First-principles data

| Formula | Symmetry | Functional | Mean atomic volume [Å³ per atom] | lab value |
|---|---|---|---|---|
| monoclinic CsAlSnF6 | Cm | DFT-r2SCAN | 17.6 | - |
| tetragonal Ca2Zn4SnGe3 | P-4m2 | DFT-r2SCAN | 20.1 | - |
| monoclinic NaUGeO5 | C2/c | r2SCAN+U | 14.8 | - |
| monoclinic Rb3DySc2Se6 | C2/m | r2SCAN+rVV10 | 28.1 | - |
| orthorhombic Nb3Fe4Ge4 | Immm | DFT-r2SCAN | 14.7 | - |
| monoclinic CsCrCl3 | C2/c | r2SCAN+U+rVV10 | 27.4 | CsCrCl3 (P63mc): volume = 28.38 Å³/atom (diffraction) |
| monoclinic Sr2MnV2O8(OH) | P2_1 | r2SCAN+U | 12.6 | - |
| monoclinic ZrTaS4 | P2/m | r2SCAN+rVV10 | 20.9 | - |
| monoclinic Na2CdGe2S6 | Cc | DFT-r2SCAN | 24.4 | volume = 23.99 Å³/atom (296 K, diffraction) |
| monoclinic C12H14CaN2O8 | C2/m | r2SCAN+rVV10 | 9.4 | - |
| CoNiRh2 | P4/mmm | DFT-r2SCAN | 12.6 | - |
| monoclinic CsSrRhO3 | C2/m | DFT-r2SCAN | 18.1 | - |
| tetragonal Ta4NiIr | I422 | DFT-r2SCAN | 16.4 | - |
| orthorhombic CrNi2Rh3 | Cmmm | DFT-r2SCAN | 12.7 | - |
| tetragonal Pd3Hg | I4/mmm | DFT-r2SCAN | 16.1 | - |
| orthorhombic Cr2UVO8 | Cmmm | r2SCAN+U | 10.9 | - |
| cubic Ba2CeFeO6 | Fm-3m | r2SCAN+U | 14.6 | - |
| orthorhombic Bi | Cmcm | r2SCAN+rVV10 | 33.7 | Bi (R-3m): volume = 35.07 Å³/atom (78 K, diffraction) |
| monoclinic C10H15NO3 | P2_1 | r2SCAN+rVV10 | 7.6 | - |
| tetragonal Hf4CuAu | P4/mmm | DFT-r2SCAN | 19.4 | - |
| tetragonal Pt4GaSi | P4/mmm | DFT-r2SCAN | 15.8 | - |
| Pd2ZnAl2 | P4/mbm | DFT-r2SCAN | 15.1 | - |
| monoclinic CaAgBiS3 | P2_1/m | DFT-r2SCAN | 23.5 | - |
| Ba(BF4)3 | P63/m | DFT-r2SCAN | 15.4 | - |